| Formula | Symmetry | System | Theory | Remark | Result | lab value |
|---|---|---|---|---|---|---|
| TiBiRu2O6 | R3, no. 146 | - | DFT-PBEsol | - | volume 12 Å³/atom | - |
| GdAuIn | P-62m | - | CHGNet 0.3.0 (machine-learned potential) | - | volume 24 Å³/atom | volume = 22.73 Å³/atom (diffraction) |
| Sc2InAl2N5 | Immm, no. 71 | -3% strain applied along the [100] axis | DFT-PBEsol | - | mean electron mass 0.65 m_e | - |
| TbFeCu4Sn | Pnma | - | DFT-PBE | - | volume 16 Å³/atom | - |
| LiNd2AgBi4 | P-4m2 | - | DFT-PBE | - | volume 28 Å³/atom | - |
| indium monoselenide | - | freestanding sheet, -2% in-plane biaxial strain | DFT-PBE | - | mean distance to the nearest neighbour 2.662 Å; height between the outermost atoms 5.462 Å; shortest distance from In to its first shell of neighbours 2.662 Å; longest distance from In to its first shell of neighbours 2.820 Å | - |
| W3NbS4Te4 | P3m1, no. 156 | (0001) biaxial strain, ε = -1.2% | PBE+D3(BJ) | doubtful | density of states within about 0.4 eV of the Fermi level 0.280 states/eV per atom | - |
| Zr3TiO6Se2 | Pm, no. 6 | external pressure of 12 GPa | DFT-PBE | - | volume 14 Å³/atom | - |
| CoRhNiAl3 | P4mm, no. 99 | - | DFT-PBEsol | - | net moment 0.1 μB/atom | - |
| β-cristobalite silica | I-42d, no. 122 | - | non-SCC DFTB (tight binding) | - | volume 14 Å³/atom | SiO2 (P3221): volume = 12.55 Å³/atom (diffraction) |
| LiIrZn2 | Fm-3m, no. 225 | - | DFT-PBEsol | without LO-TO splitting | top optical phonon 391 cm-1 | - |
| Tb2BiO2 | I4/mmm | +3% biaxial strain in the (100) plane | DFT-PBE | - | density of states within about 0.2 eV of the Fermi level 1.722 states/eV per atom; spin polarisation near the Fermi level -92.66 %; largest spin moment on one atom 5.738 μB; mean in-plane stress, positive in tension 2.498 GPa | - |
| Rb2LiFeF6 | P-3m1, no. 164 | - | DFT-PBE | - | energy of formation -2.6 eV/atom | - |
| NbVSe5 | Cm, no. 8 | - | WC | - | net moment 0.1 μB/atom | - |
| In3Sn | Pmmn, no. 59 | - | MACE-MPA-0 (machine-learned potential) | - | lowest optical phonon at the zone centre (negative if imaginary) 18.92 cm⁻¹ | - |
| hafnium tetrachloride | P2/c, no. 13 | -1% strain applied along the [001] axis | PBE+D3(BJ) | doubtful | mean electron mass 2.59 m_e | - |
| RbYOSe | Pmm2 | - | DFT-PBEsol | - | energy of formation -2.0 eV/atom | - |
| ruthenium tetroxide | C2/c, no. 15 | - | HSEsol | - | theoretical band gap 3.5 eV | - |
| ZrSSe | - | freestanding sheet | HSE06@PBE | doubtful | electron affinity 4.7 eV | - |
| Si3CGe2 | I-4m2, no. 119 | - | optB88-vdW | - | theoretical band gap 0.0 eV | - |
| lanthanum oxyiodide | P4/nmm, no. 129 | - | DFT-PBEsol | without LO-TO splitting | top optical phonon 457 cm-1 | - |
| In2Ga2PSb3 | Amm2 | +2.4% biaxial strain in the (001) plane | DFT-PBE | - | energy relative to the unstrained cell 6.890 meV/atom; mean in-plane stress, positive in tension 1.441 GPa | - |
| Ga4AlP2As3 | I-4m2, no. 119 | - | PET-OMat-S (machine-learned potential) | without LO-TO splitting | top optical phonon 382 cm-1 | - |
| InAl2GaSe6 | - | freestanding sheet, +1.2% in-plane biaxial strain | DFT-PBE | doubtful | ionization energy 5.9 eV | - |
| Y2GaSn2As | Amm2, no. 38 | -0.8% strain applied along the [100] axis | DFT-PBE | doubtful | energy relative to the unstrained cell 0.367 meV/atom | - |
| Hf2CN | R-3m, no. 166 | (0001) biaxial strain, ε = -1% | DFT-PBEsol | - | volume 12 Å³/atom | - |
| Sr5Cl2Br8 | P4/n, no. 85 | - | DFT-PBEsol | - | volume 30 Å³/atom | - |
| TaSi5Ge6 | C2 | - | DFT-PBEsol | - | energy of formation 0.3 eV/atom | - |
| GeSi9 | R3m, no. 160 | +1.6% strain applied along the [0001] axis | Tersoff (force field) | - | energy relative to the unstrained cell 2.719 meV/atom; uniaxial stress, positive in tension 2.659 GPa | - |
| SrGa2Sn | P4/mmm, no. 123 | external pressure of 0.5 GPa | PET-OMAD-S (machine-learned potential) | - | volume 23 Å³/atom | - |
| FeTaSe4 | P-6m2 | spins ferromagnetic | r2SCAN+rVV10 | doubtful | energy of formation -0.6 eV/atom | - |
| Hg2SeS | P-4m2, no. 115 | (100) biaxial strain, ε = -3.6% | DFT-PBE | without LO-TO splitting | top optical phonon 223 cm-1 | - |